Calculated properties

At the RPBE level, a sheet of RuNiCl6 (+1% biaxial strain in its plane) shows a conduction band minimum below the vacuum level of 5.80 eV.

At the DFT-PBE level, PdSn4 (space group Ccce) (lattice parameters set to AuSn4 values) (remark: doubtful) shows a near-Fermi-level density of states (DOS, window half-width ≈ 0.2 eV) of 0.457 states/eV per atom.

At the r²SCAN+D3(BJ) level, gray elemental selenium (+3% (0001) biaxial strain, out-of-plane dimension fixed) shows a mean nearest-neighbour (NN) spacing of 2.378 Å, a minimum first-shell coordination distance d_min of Se of 2.378 Å and a distance from Se to its farthest first-shell neighbor of 2.378 Å.

According to DFT-PBEsol, Ba2Te4Ti (space group I4/mmm) (lattice parameters set to Ba2ZrTe4 values) (remark: doubtful) has a near-Fermi-level density of states (DOS, window half-width ≈ 0.2 eV) of 0.296 states/eV per atom.

At the DFT-r2SCAN level, MgTaNbO6 (space group P-421m) (-2.4% uniaxial strain along [001]) shows a lowest optical-branch frequency at the BZ center (negative for an imaginary mode) of -58.41 cm^-1, a mean electronic dielectric constant ε∞ of 4.998, a zero-frequency electronic refractive index (directional average) of 2.236 and a birefringence Δn (ne − no) of 0.091.

According to DFT-PBEsol, Al7As2P3Sb2 (space group R3m) has a single-crystal elastic constant C33 of 139.3 GPa, a single-crystal elastic constant C44 of 32.19 GPa, a Voigt-Reuss-Hill Poisson ratio ν_VRH of 0.273, an estimated Vickers hardness (empirical correlation) of 5.661 GPa, a polycrystalline longitudinal elastic wave velocity vl of 5.938 km/s and a S-wave velocity of the polycrystalline material of 3.317 km/s.

At the DFT-PBEsol level, 6H-carborundum (space group P63mc) shows a formation energy from the elements of -0.27 eV/atom. Experimentally, it has a formation enthalpy of -65.2 kJ/mol (6H, 298 K).

According to DFT-PBEsol, As2Mn3P2W (space group Pm) (+3.6% (001) biaxial strain, out-of-plane dimension fixed) has a net magnetization of 0.75 Bohr magnetons per atom.

According to SevenNet-0 (machine-learned potential), As3Ga2PSb2 (space group R3m) has a volume per atom of 27.9 A^3/atom.

According to PBEsol+U, cubic zinc telluride has a B0 of 51 GPa. Experimentally, it has a bulk modulus of 51 GPa.

At the DFT-PBE level, a two-dimensional (2D) nanosheet of BiSb5Te9 (uniaxial strain εyy = -2%, y in-plane and ⊥ shortest lattice vector) shows a hole effective mass mh* harmonically averaged over directions of 0.456 m₀, an energy difference ΔE with respect to the unstrained lattice of 2.245 meV atom⁻¹ and a 2D uniaxial stress σ (positive in tension) of -1.101 N/m.

According to PBE+D4, AlBN2 (space group Amm2) has a calculated band gap Eg of 2.36 eV.